Au2O3 [Fdd2] by r2SCAN meta-GGA (remark: without LO-TO splitting) => maximum zone-center phonon frequency (no LO-TO splitting) 618 1/cm
BaO6SrZr2 [Pmc2_1, no. 26] by r2SCAN meta-GGA (remark: without LO-TO splitting) => maximum zone-center phonon frequency (no LO-TO splitting) 796 1/cm
As3F10Na [P6_3, no. 173] by r2SCAN meta-GGA (remark: without LO-TO splitting) => maximum zone-center phonon frequency (no LO-TO splitting) 668 1/cm
Na2S4Sr2Te [C2/m, no. 12] by r2SCAN meta-GGA (remark: without LO-TO splitting) => maximum zone-center phonon frequency (no LO-TO splitting) 252 1/cm
I4PbSr [Pmc2_1, no. 26] by r²SCAN+rVV10 (remark: without LO-TO splitting) => maximum zone-center phonon frequency (no LO-TO splitting) 131 1/cm
NbO7Sm3 [Ama2, no. 40] by r2SCAN meta-GGA (remark: without LO-TO splitting) => maximum zone-center phonon frequency (no LO-TO splitting) 828 1/cm
CaO6SrTi2 [Pmc2_1, no. 26] by r2SCAN meta-GGA (remark: without LO-TO splitting) => maximum zone-center phonon frequency (no LO-TO splitting) 828 1/cm
SbSeI [Pnma] by r²SCAN+rVV10 (remark: without LO-TO splitting) => maximum zone-center phonon frequency (no LO-TO splitting) 226 1/cm [measured: SbSeI (Pnma): highest zone-centre phonon 207 cm⁻¹ (film, Raman)]
BiO6Sb3 [P1, no. 1] by r²SCAN+rVV10 (remark: without LO-TO splitting) => maximum zone-center phonon frequency (no LO-TO splitting) 693 1/cm
zinc-blende LiF [F-43m] by r2SCAN meta-GGA (remark: without LO-TO splitting) => maximum zone-center phonon frequency (no LO-TO splitting) 454 1/cm [measured: LiF (Fm-3m): highest zone-centre phonon 305.2 cm⁻¹]
Br17Li10Sc3Te [P2/m, no. 10] by r2SCAN meta-GGA (remark: without LO-TO splitting) => maximum zone-center phonon frequency (no LO-TO splitting) 363 1/cm
ClI2Ir [C2/m, no. 12] by r²SCAN+rVV10 (remark: without LO-TO splitting) => maximum zone-center phonon frequency (no LO-TO splitting) 279 1/cm
Na2PtCl6 [P21/c] by r²SCAN+rVV10 (remark: without LO-TO splitting) => maximum zone-center phonon frequency (no LO-TO splitting) 339 1/cm
Ruddlesden-Popper Ca3O7Ti2 by r2SCAN meta-GGA (remark: without LO-TO splitting) => maximum zone-center phonon frequency (no LO-TO splitting) 805 1/cm
Na2O [Fm-3m] by r²SCAN+rVV10 (remark: without LO-TO splitting) => maximum zone-center phonon frequency (no LO-TO splitting) 306 1/cm
orthorhombic Sr2Si [Pnma] by r2SCAN meta-GGA (remark: without LO-TO splitting) => maximum zone-center phonon frequency (no LO-TO splitting) 235 1/cm
NaLuW2O8 [I-4] by r2SCAN meta-GGA (remark: without LO-TO splitting) => maximum zone-center phonon frequency (no LO-TO splitting) 922 1/cm
BiHfO6Sb [P312, no. 149] by r2SCAN meta-GGA (remark: without LO-TO splitting) => maximum zone-center phonon frequency (no LO-TO splitting) 655 1/cm
O3SnSr [Imma, no. 74] by r2SCAN meta-GGA (remark: without LO-TO splitting) => maximum zone-center phonon frequency (no LO-TO splitting) 764 1/cm
BrCd2Cl4Li [P3m1, no. 156] by r²SCAN+D4 (remark: without LO-TO splitting) => maximum zone-center phonon frequency (no LO-TO splitting) 439 1/cm
La2SiCl2 [R-3m] by r²SCAN+D4 (remark: without LO-TO splitting) => maximum zone-center phonon frequency (no LO-TO splitting) 295 1/cm
BiFO3Te [P2_1/c, no. 14] by r²SCAN+D4 (remark: without LO-TO splitting) => maximum zone-center phonon frequency (no LO-TO splitting) 750 1/cm
BiBr5Cs2 [Pnma, no. 62] by r²SCAN+rVV10 (remark: without LO-TO splitting) => maximum zone-center phonon frequency (no LO-TO splitting) 164 1/cm
CsCuS3Zr [Cmcm, no. 63] by r2SCAN meta-GGA (remark: without LO-TO splitting) => maximum zone-center phonon frequency (no LO-TO splitting) 341 1/cm